In the lab, PuSe (Fm-3m) shows a volume of 24.05 Å³/atom (diffraction).
Q: What does HSE06 give for CsCl-type PuSe?
A: The volume per atom is 23.6 A^3/atom.

Task: estimate the r2SCAN+rVV10 result for Bi2RuFeO6 (space group P4/mmm).
Answer: electronic density of states near the Fermi level (within about 0.2 eV) 0.234 states/eV per atom, spin polarisation near the Fermi level -68.77 % and maximum spin magnetic moment on a single atom 4.003 μB

Q: What does SevenNet-l3i5+D3(BJ) (machine-learned potential) give for Ba<sub>2</sub>SiTeSe<sub>3</sub> (space group P2<sub>1</sub>/m) (remark: without LO-TO splitting)?
A: The highest phonon wavenumber at q = 0 (without LO–TO splitting) is 412 cm-1.

Q: What does r²SCAN give for LiHf2Cl6 (space group P-31m)?
A: The electronic density of states near the Fermi level (within about 0.2 eV) is 0.795 states/eV per atom.

Task: estimate the rev-vdW-DF2 result for ordered Ta<sub>0.5</sub>Nb<sub>0.5</sub>W<sub>0.5</sub>Mo<sub>0.5</sub> (space group P4/nmm).
Answer: calculated band gap 0.00 eV

Task: estimate the PBEsol result for LiAgSO<sub>4</sub> (space group I-4).
Answer: B<sub>0</sub> 49 GPa

Q: What does TASK give for InS (space group Pnnm) (under uniaxial strain of +1.5% in the [100] direction) (remark: doubtful)?
A: The hole effective mass m<sub>h</sub>* harmonically averaged over directions is 0.832 m0.

Q: What does r2SCAN-L give for PtAg<sub>3</sub> (space group Pm-3m) (strained +1.2% in shear between [001] and [110])?
A: The electronic density of states near the Fermi level (within about 0.2 eV) is 0.261 states/eV per atom, the ⟨v<sub>F</sub>⟩ is 9.189 10⁵ m/s, the elastic strain energy is 0.321 meV atom⁻¹ and the τ<sub>shear</sub> is 0.567 GPa.

Q: What does MACE-MPA-0 (machine-learned potential) give for Y<sub>2</sub>ZrN<sub>3</sub> (space group P-3m1)?
A: The volume per atom is 13.8 A^3/atom.

Q: What does GFN1-xTB (tight binding) give for Al<sub>6</sub>AsP<sub>5</sub> (space group Cm) (under uniaxial strain of +2% in the [001] direction)?
A: The elastic strain energy is 2.556 meV atom⁻¹ and the uniaxial stress (+ tensile, − compressive) is 1.904 GPa.

Task: estimate the r²SCAN result for HfTiPt<sub>3</sub>Ni<sub>3</sub> (space group Fmmm) (under 6 GPa).
Answer: unit cell dimension a 7.510 Å, b-axis lattice constant 7.648 Å, cell length c 15.08 Å, crystal density 15.14 g cm⁻³, ⟨d<sub>NN</sub>⟩ 2.613 Å and shortest Ni–neighbor distance in the first coordination shell 2.598 Å

Task: estimate the N12-SX result for Hf<sub>2</sub>Zr<sub>2</sub>Al<sub>3</sub> (space group P6/mmm) ((0001)-plane biaxial strain: +2%, cell clamped out of plane).
Answer: calculated band gap 0.00 eV